DFT results

Crystal & Space group & Case & Theory & Remark & Volume per atom [Å³ per atom] & experiment \\
\hline
wurtzite CdS & - & - & HSE06 hybrid DFT & - & 25.5 & volume 25.12 Å³/atom (diffraction) \\
OsSb2 & Pnnm & - & r2SCAN+D3 & - & 21.4 & volume 21.26 Å³/atom (diffraction) \\
Nb-Pt compound NbPt$_{3}$ & P2$_{1}$/m, monoclinic & - & vdW-DF2 & - & 17.4 & volume 15.35 Å³/atom (diffraction) \\
strontium oxide (SrO$_{2}$) & I4/mmm, tetragonal & - & BEEF-vdW & - & 14.8 & volume 13.76 Å³/atom (diffraction) \\
palmierite-type Sr$_{3}$(PO$_{4}$)$_{2}$ & - & - & r2SCAN+D4 & - & 12.7 & volume 12.76 Å³/atom (300 K, diffraction) \\
cubic BaTiO$_{3}$ & - & - & r2SCANh & - & 12.6 & volume 12.87 Å³/atom (diffraction) \\
europium magnesium antimonide (EuMg$_{2}$Sb$_{2}$) & P$\bar{3}$m1, trigonal & - & PBE0 & - & 29.9 & volume 29.49 Å³/atom (diffraction) \\
Ga4SnS7 & Pc & - & SCAN & - & 23.3 & volume 22.91 Å³/atom (293 K, diffraction) \\
ceria (CeO2) & Fm-3m & - & PET-OMat (a learned potential that was trained on PBE), at its own relaxed structure and not DFT's & - & 13.6 & volume 13.19 Å³/atom (295 K, diffraction) \\
orthorhombic SnSe & Pnma, orthorhombic & on the r2SCAN+rVV10 structure & AFQMC & in a supercell of 16 atoms, carried to the infinite crystal by the RPA & 26.9 & SnSe (Fm-3m): volume 27.27 Å³/atom (diffraction) \\
bcc V & - & - & vdW-DF3-opt2 & - & 13.1 & volume 13.86 Å³/atom (diffraction) \\
NiAs-type PtSn & P6$_{3}$/mmc, hexagonal & - & PBE0 & - & 20.1 & volume 19.91 Å³/atom (diffraction) \\
alpha-Bi$_{2}$O$_{3}$ & P2$_{1}$/c, monoclinic & - & r2SCAN meta-GGA & - & 16.7 & volume 16.51 Å³/atom (diffraction) \\
tetragonal KO$_{2}$ & - & - & HSE06 hybrid DFT & - & 17.8 & volume 18.16 Å³/atom (diffraction) \\
chalcopyrite AgInTe$_{2}$ & - & - & HSEsol & - & 32.8 & volume 33.02 Å³/atom (diffraction) \\
zinc molybdenum oxide (Zn$_{2}$Mo$_{3}$O$_{8}$) & P6$_{3}$mc, hexagonal & - & DFT (PBE) & - & 11.3 & volume 11.00 Å³/atom (18 K, diffraction) \\
α-BaZn$_{2}$As$_{2}$ & - & - & optB88-vdW & - & 23.6 & volume 23.19 Å³/atom (diffraction) \\
vanadium germanide (V$_{5}$Ge$_{3}$) & I4/mcm, tetragonal & - & DFT (PBE) & - & 13.9 & V5Ge3 (P63/mcm): volume 14.23 Å³/atom (diffraction) \\
B3 BeTe & - & - & r2SCAN+D3 & - & 22.2 & - \\
KSi$_{2}$P$_{3}$ & C2/c, monoclinic & - & HSE06 hybrid DFT & - & 22.7 & volume 22.44 Å³/atom (296 K, diffraction) \\
antifluorite Be$_{2}$B & - & - & DFT-LDA & - & 7.6 & volume 8.49 Å³/atom (diffraction) \\
alpha-CoI2 & P-3m1 & - & BEEF-vdW & - & 33.9 & - \\
AlH3 & R-3c & - & PET-OMATPES (a learned potential that was trained on r2SCAN), at its own relaxed structure and not DFT's & - & 8.3 & AlH3 (Pnnm): volume 9.52 Å³/atom (293 K, diffraction) \\
Mn2Al3Si3O11(OH)3 & P21/m & - & vdW-DF-cx & - & 9.1 & volume 9.33 Å³/atom (diffraction) \\